DFT results

- cubic cesium cadmium bromide: PBE0 calculated band gap Eg 2.28 eV [observed: CsCdBr3 (P63/mmc): optical gap 4.1 eV (experimental value quoted from earlier work)]
- GaIn2S2Te2 (Pm): r2SCAN meta-GGA calculated band gap Eg 0.00 eV
- Cd2SSe (11-20) surface (P3m1), slab thickness = 6.4 Å: HSE06@PBE calculated band gap Eg 2.65 eV
- Cl8HfSn (P2): HSE06@PBE calculated band gap Eg 3.73 eV